## Mn2As, (100) film, about 7 Å thick, with Cu for the outermost Mn
PW91 results
net moment: 1.32 μB per atom

## InGaTe$_{2}$ (11$\bar{2}$0) in R$\bar{3}$m, #166, 6.4 Å slab
DFT (PBEsol) results
density of states within about 0.2 eV of the Fermi level: 0.313 states/eV per atom

## HfZrNb$_{2}$W$_{2}$ in Pmma, #51
MACE-MPA-0 (machine-learned potential) results
volume: 19.3 Å³ per atom

## Ge3Sn4Si in Cm
DFT (PBE) results
energy of mixing from Ge3Si5 and Ge3Sn5 in the Cm structure: 32.80 meV/atom

## TiNb$_{2}$Mo$_{5}$ in Cm, #8, with -2.4% equibiaxial strain parallel to (001) in the ordered crystal's frame
DFT (PBEsol) results
density of states within about 0.4 eV of the Fermi level: 0.701 states/eV per atom

## Li$_{3}$InGa, (11-20) film, ≈9-Å-thick layer
DFT (r2SCAN) results
work function: 3.87 eV

## K$_{2}$MoO$_{4}$ in Fd$\bar{3}$m, #227, neutral vacant oxygen site, calculated in a cell of 28 atoms
DFT (PBEsol) results
theoretical widest gap near the Fermi level: 2.677 eV
theoretical gap between filled and empty levels: 1.536 eV

## TaMoS4, P substituting for S (next to 1 Mo and 2 Ta) in a sheet, 4.17% P
optB86b-vdW results
work function: 6.08 eV

## Mg$_{4}$AlInB$_{12}$ in Immm, #71
DFT (r2SCAN) results
density of states within about 0.4 eV of the Fermi level: 0.152 states/eV per atom

## WMoS$_{3}$Se, sheet
DFT (r2SCAN) results
remark: doubtful
electron affinity: 4.29 eV

## BiBa3N in P63/mmc
hybrid DFT (HSE06) results
theoretical band gap: 1.42 eV

## scheelite LaNbO$_{4}$ (001), 8.6 Å slab
PBE0@PBE results
theoretical smallest direct gap: 6.716 eV
expt.: bulk LaNbO4 (monoclinic fergusonite, C2/c): band gap = 4.35 eV (powder, UV-vis diffuse reflectance)